rock-salt CsF by PBEsol → effective mass of electrons 0.40 m_0
ordered Sc0.5Al0.5N [P-4m2, No. 115], (100) biaxial strain, ε = +0.75% by GLLB-SC → effective mass of electrons 0.70 m_0
ordered AlAs0.25P0.75 [P-43m, No. 215] by WC → effective mass of electrons 0.29 m_0
ordered LiAl0.5Ga0.5Te2 [I-4, No. 82] by r2SCAN → effective mass of electrons 0.49 m_0
Ruddlesden-Popper Ba2O4Sn, pressurized to 4.5 GPa by r2SCAN → effective mass of electrons 0.40 m_0
LiS2Y [R-3m, No. 166], lattice parameters set to LiYSe2 values by PBEsol → effective mass of electrons 0.54 m_0
O6PbTa2 [P-31m, No. 162] by LDA → effective mass of electrons 0.85 m_0
Zn2STe [P3m1], at 1 GPa by PBEsol (remark: doubtful: the gap is so narrow that the bands may be inverted) → effective mass of electrons 0.12 m_0
ordered In0.5Ga0.5N [P3m1, No. 156] by LDA (VWN) → effective mass of electrons 0.06 m_0
cuprite Cu2O by PBEsol → effective mass of electrons 0.95 m_0; vs lab value: electron mass 0.99 m_e (cuprite)
B6O [R-3m], -3% biaxial strain in the (0001) plane, other dimensions held by PBEsol → effective mass of electrons 0.33 m_0
rorisite (CaFCl) [P4/nmm], +1.5% biaxial strain in the (001) plane by optB88-vdW → effective mass of electrons 0.82 m_0
zinc-blende InP, [001] axis strained uniaxially by -0.75% by PBEsol → effective mass of electrons 0.05 m_0; vs lab value: unstrained InP (zincblende, F-43m): electron mass 0.078 m_e
high-pressure rhombohedral ClKO3 by r2SCAN → effective mass of electrons 1.05 m_0
antifluorite Na2S by r2SCAN → effective mass of electrons 0.31 m_0
B1 CaSe by PBEsol+D3 → effective mass of electrons 0.35 m_0